First-principles data

According to optB88-vdW, cadmium dichloride (space group R-3m, No. 166) has a volume of 25.2 Å³/atom. Experimentally, it has a volume of 24.94 Å³/atom (diffraction).
According to PET-OMat-S (machine-learned potential), the scandium ruthenium aluminum oxide ScRuAl2O6 (space group R3, No. 146) has an elastic constant C44 of 81.10 GPa, a Poisson's ratio (Hill average) of 0.317, a longitudinal speed of sound in a polycrystal of 7.841 km/s, a transverse speed of sound in a polycrystal of 4.058 km/s and an elastic Debye temperature of 627.0 K.
According to DFT-PBEsol, SrHfO3 (space group P63/mmc) (on the lattice of SrTiO3) has a mean distance to the nearest neighbour of 2.071 Å and a mean distance from the Hf site to its 6 nearest neighbours of 1.979 Å.
At the DFT-PBE level, SeTeZn2 (space group R3m, No. 160) (+2% uniaxial strain along [0001]) shows a calculated smallest direct gap of 0.517 eV. When unstrained ZnSe0.5Te0.5 (alloy, F-43m) is measured, the band gap is 2.3 eV.